[PBEsol] TiHfMoC3 (space group Imm2): B0 = 291 GPa
[r2SCAN] ScCd2 (space group P6/mmm): cell volume per atom = 22 Å³ per atom
[PET-OMAD-S (machine-learned potential)] HfZrTiSSe5 (space group P1) (remark: doubtful: it includes the strain energy of another functional's geometry): ΔE_mix vs. Cm Hf2ZrSSe5 and Cm ZrTi2SSe5 = 7.772 meV/atom
[PBEsol+DMFT] Nb3MoCN2 (space group Imm2): maximum dynamically screened moment of a d shell in the paramagnetic state = 0.088 Bohr magnetons, largest instantaneous d-shell moment m_inst = 1.733 Bohr magnetons, mass enhancement factor = 1.101
[MACE-MPA-0 (machine-learned potential)] Ag2VPO6 (space group C2/m), +1% isotropic strain within the (010) plane: cell volume per atom = 14 Å³ per atom; vs experiment: unstrained Ag2VPO6 (C2/m): volume 12.33 Å³/atom (diffraction)
[r2SCANh] AgBO2 (space group I-42d) (remark: doubtful: it includes the strain energy of another functional's geometry): E − E(C2/m) = 45.98 meV/atom
[r2SCAN] Be2Hg2ZnS5 (space group I-4m2): cell volume per atom = 20 Å³ per atom
[CHGNet 0.3.0 (machine-learned potential)] SrAlO3 (space group Pm-3m), [110], [001] shear strain component = +3%: minimum optical phonon frequency ω_min at the Γ point (imaginary modes negative) = 138.8 cm^-1
[r2SCAN] Ta3V2CN4 (space group P3m1) (remark: doubtful): c-axis electron-phonon resistivity at room temperature = 430.8 micro-ohm cm
[vdW-DF3-opt2] Nb2W5 (space group R-3m): DOS near EF (about ±0.2 eV) = 0.406 states/eV per atom
[PBEsol] Cu5Ag (space group F-43m): B0 = 146 GPa
[PBEsol] RbAlPH (space group P63mc): B0 = 41 GPa
[r2SCAN] rutile-type ZrO2 (space group P42/mnm), +2% isotropic strain within the (001) plane: relative change in the (001) interplanar spacing = -1.193 %
[OFR2] Mg2HfO4 (space group C2/m): cell volume per atom = 13 Å³ per atom
[PBEsol] AgGaGeSe4 (space group I-4) (remark: doubtful): static dielectric constant = 12
[AM05] Pt2CdGa (space group P4/mmm): cell volume per atom = 16 Å³ per atom
[HLE16] Pb2Zn2S3Se (space group R3m): computed smallest valence-to-conduction band gap at the same k-point = 1.970 eV
[HSE06] CaZn2GaSi (space group I4mm): cell volume per atom = 19 Å³ per atom
[HSE06] Y3GeC (space group Pm-3m): computed band gap = 0.0 eV
[mBEEF] AgInTe2 (space group P-4m2): cell volume per atom = 34 Å³ per atom; vs experiment: AgInTe2 (I-42d): volume 33.02 Å³/atom (diffraction)
[r2SCAN] TiVGe (space group I4/mmm) (remark: without LO-TO splitting): highest phonon wavenumber at q = 0 (without LO–TO splitting) = 322 cm^-1
[rVV10] ZrSnPtS6 (space group P3m1), +0.75% shear strain between [11-20] and [1-100] (remark: without LO-TO splitting): highest phonon wavenumber at q = 0 (without LO–TO splitting) = 339 cm^-1
[revPBE0] Mg2SiGeO6 (space group C2/m): computed band gap = 6.4 eV
[vdW-DF-cx] LuBrI2 (space group P21/m) (remark: doubtful: it relaxed to a cell whose proportions differ from the given one's by over 8%): average electron effective mass = 0.84 m0
[HSE06] Au2Al2SeS3 (space group C2): formation energy = -0.7 eV atom⁻¹
[PBEsol+DMFT] PdTe5 (space group P2/m): computed band gap = 0.0 eV
[r2SCAN] tetragonal LaOF (space group P4/nmm): mean clamped-ion dielectric constant = 3.381, orientationally averaged refractive index in the long-wavelength limit = 1.839, birefringence Δn (ne − no) = -0.109
[r2SCAN] PdCd (space group Pnma): formation energy = -0.4 eV atom⁻¹
[HSE06] Ti3MoC2N2 (space group Cmmm): DOS near EF (about ±0.2 eV) = 0.250 states/eV per atom
[HSE06+D3] InSe (space group C2/m), -1.5% isotropic strain within the (100) plane: computed band gap = 2.0 eV; vs experiment: unstrained InSe (R3m): band gap 1.35 eV (at an unstated temperature, from exciton peaks in transmission)
[MACE-MPA-0 (machine-learned potential)] HfGa2 (space group Cmcm): formation energy = -0.4 eV atom⁻¹
[r2SCAN] Mg3Zn2 (space group P-3m1): cell volume per atom = 20 Å³ per atom